Calculated properties

| formula | space group | system | theory | remark | result | lab value |
|---|---|---|---|---|---|---|
| VFe2Ge | I4/mmm | - | PET-OMat-S (machine-learned potential) | without LO-TO splitting | highest optical phonon frequency at Γ 276 1/cm | - |
| Au₄Pt₄Zr | No. 139 | - | PET-OMat-S (machine-learned potential) | - | single-crystal elastic constant C44 58.72 GPa; ν (Hill average) 0.387; longitudinal acoustic velocity (polycrystalline average) 3.677 km s⁻¹; polycrystalline transverse sound velocity 1.578 km s⁻¹; Debye temperature from elastic wave velocities 206.5 K | - |
| Ni3Ag6In2 | C2/m | - | MACE-MPA-0 (machine-learned potential) | without LO-TO splitting | highest optical phonon frequency at Γ 168 1/cm | - |
| TaW₃Se₈ | No. 187 | - | SG4 | - | average DOS within approximately ±0.4 eV of the Fermi level 0.213 states/eV per atom | - |
| ilmenite AgSbO₃ | - | - | PET-OMat-S (machine-learned potential) | - | volume per atom 14.4 Å^3/atom | AgSbO3 (Fd-3m): volume = 13.44 Å³/atom (298 K, diffraction) |
| V₂MnBaK₂O₈ | No. 164 | +2% isotropic strain within the (112̄0) plane | HSE | - | maximum spin magnetic moment on a single atom 4.557 μB | - |
| C6H6INO | P21 | - | rVV10 | doubtful | average electron effective mass 4.26 m₀ | - |
| rock-salt MgS | - | - | r2SCAN+D4 | - | total energy with respect to the P3m1 structure -50.07 meV per atom | - |